AM05 gives SnHgNa2 [No. 216] a volume per atom of 23.8 A^3/atom. DFT-PBEsol predicts that GaBiN2 [No. 123] has a N(E) within ~0.2 eV of EF of 0.267 states/eV per atom and a Fermi-surface average of vF of 7.660 10⁵ m/s. DFT-r2SCAN predicts that Nb5TaAs3P3 [No. 8] (+3.6% shear, axes [010] and [001]) has an average nearest-neighbor distance ⟨dNN⟩ of 2.531 Å, a shortest Nb nearest-neighbour distance of 2.506 Å and a first-shell Nb bond distance (max.) of 2.679 Å. GW (G₀W₀@LDA) gives AlGa2N3 [No. 156] (ε_biax = +3% in the (0001) plane) a calculated minimum direct energy gap of 3.174 eV. In experiments on AlGa2N3 (alloy, P63mc), the band gap is 4.09 eV (film, photoluminescence peak). PBE+D3(BJ) gives 1T-titanium diselenide (remark: doubtful) a bare c-axis plasma frequency ωp,c of 2.094 eV. In the lab, it shows a plasma energy of 0.992 eV (single crystal, in the basal plane, 300 K, Drude-Lorentz fit to infrared reflectance). DFT-PBEsol gives CuPb2Sn2 [Ccc2] a heat of formation of 0.05 eV/atom. DFT-PBEsol gives SrHfO3 (strontium hafnate) [No. 99] a density of 7.583 g cm⁻³, an average nearest-neighbor distance ⟨dNN⟩ of 2.185 Å, a lattice constant a of 4.094 Å, a unit cell dimension c of 4.104 Å and a ⟨dNN⟩ (Hf site, 6-fold coordination) of 2.050 Å. In the lab, SrHfO3 (perovskite) shows a density of 7.74 g/cm³ (from unit-cell volume). MACE-MPA-0 (machine-learned potential) gives ZnHgSiSe2S2 [No. 81] (+3% (110) biaxial strain, out-of-plane dimension fixed) an elastic strain energy of 10.13 meV/atom and a mean biaxial stress (tension positive) of 2.027 GPa. DFT-PBEsol predicts that calcite-type gallium borate [No. 167] has a me* of 0.57 m₀. DFT-HSE06 gives YTaO4 (yttrium tantalate) [No. 65] a calculated minimum direct energy gap of 4.294 eV. In experiments on YTaO4 (C2/c), the band gap is 5.0 eV (transmittance). DFT-PBEsol predicts that Sc2AlLaO6 [No. 164] has a harmonic average of the effective mass of holes over crystal directions of 1.245 m₀. LDA+U gives Ba3VMnO8 [R3m] a me* of 1.84 m₀. DFT-PBE gives FeMgCaH6 [No. 216] a volume per atom of 8.5 A^3/atom. DFT-PBEsol gives TiWRh2 [P4/mmm] (+0.8% biaxial strain in the (001) plane) a relative change in the (001) interplanar spacing of -0.756 %. DFT-r2SCAN predicts that CdHgZn2S4 [Cm] has a lattice constant a of 14.90 Å, a lattice constant b of 3.967 Å, a unit cell dimension c of 6.864 Å, a density of 5.273 g cm⁻³, an average nearest-neighbor distance ⟨dNN⟩ of 2.386 Å and a cell angle beta (conventional cell) of 117.4 degrees. PET-MAD-S 1.6 (machine-learned potential) gives SiGe3 [No. 115] a volume per atom of 22.1 A^3/atom. vdW-DF-cx predicts that MoReTa2Se8 [No. 156] has a N(E) within ~0.4 eV of EF of 0.530 states/eV per atom, a spin polarization near EF of 5.00 % and a maximum spin magnetic moment on a single atom of 0.345 μ_B. DFT-PBEsol gives rutile titanium dioxide [No. 136] (ε_biax = -1% in the (001) plane) a lattice constant a of 4.552 Å, a unit cell dimension c of 2.967 Å, a density of 4.314 g cm⁻³, an average nearest-neighbor distance ⟨dNN⟩ of 1.947 Å, a shortest O nearest-neighbour distance of 1.947 Å and a first-shell O bond distance (max.) of 1.957 Å. When unstrained TiO2 (rutile, P42/mnm) is measured, a = 4.58 Å and the density is 4.2 g/cm³ (specific gravity). DFT-PBEsol predicts that WP (tungsten phosphide) [No. 225] (under 2.5 GPa pressure) has a N(E) within ~0.2 eV of EF of 1.048 states/eV per atom and an enthalpy per atom referenced to the WC-type polymorph of 840.0 meV/atom. SevenNet-l3i5 (machine-learned potential) gives ZnMgO2 [No. 156] (+1.5% (0001) biaxial strain, out-of-plane dimension fixed) an elastic strain energy of 4.807 meV/atom and a mean biaxial stress (tension positive) of 4.043 GPa. PET-OMAD-S (machine-learned potential) predicts that LiCd2Ge [No. 216] has a heat of formation of -0.06 eV/atom. GLLB-SC predicts that AlPO4 (aluminum phosphate) [No. 82] (-2.25% (001) biaxial strain, out-of-plane dimension fixed) (remark: doubtful) has a harmonic average of the effective mass of holes over crystal directions of 6.070 m₀. DFT (LDA) gives Cd3PbS4 [No. 160] a calculated minimum direct energy gap of 1.310 eV. PET-OMat-S (machine-learned potential) predicts that PbCdLi2 [No. 225] has a Hill shear modulus of 12.64 GPa, a Young's modulus E in the Hill approximation of 33.48 GPa, a single-crystal elastic constant C11 of 36.70 GPa, a single-crystal elastic constant C12 of 29.35 GPa, a single-crystal elastic constant C44 of 26.97 GPa and a Poisson's ratio from the Hill-averaged bulk and shear moduli of 0.325. DFT-PBEsol predicts that Sc2ZnSiO6 [P21/c] (+1.5% shear strain between [100] and [010]) has a calculated minimum direct energy gap of 4.300 eV. MACE-MPA-0 (machine-learned potential) gives Li2NbOsS6 [R-3] (remark: without LO-TO splitting) a highest optical phonon frequency at Γ of 390 cm^-1. DFT-PBEsol gives Sn2ScTaO6 [P4/mmm] a calculated band gap of 1.51 eV. DFT-PBEsol predicts that VLi7O6 [No. 146] has a K0 of 100 GPa. DFT-PBEsol predicts that a sheet of NaBiCl4 (sodium tetrachlorobismuthate) has an in-plane ⟨Y2D⟩ of 15.16 N/m. DFT-PBEsol gives Zn3Rb2GeAs4 [No. 21] (ε_biax = +1% in the (001) plane) a first-shell Zn bond distance (max.) of 2.907 Å and a relative change in the (001) interplanar spacing of -0.817 %. PET-OMat-S (machine-learned potential) predicts that Ga3ScC3 [No. 194] has a K0 of 143 GPa. DFT-PBEsol predicts that Pd2ThH2 [No. 191] (remark: without LO-TO splitting) has a highest optical phonon frequency at Γ of 1362 cm^-1.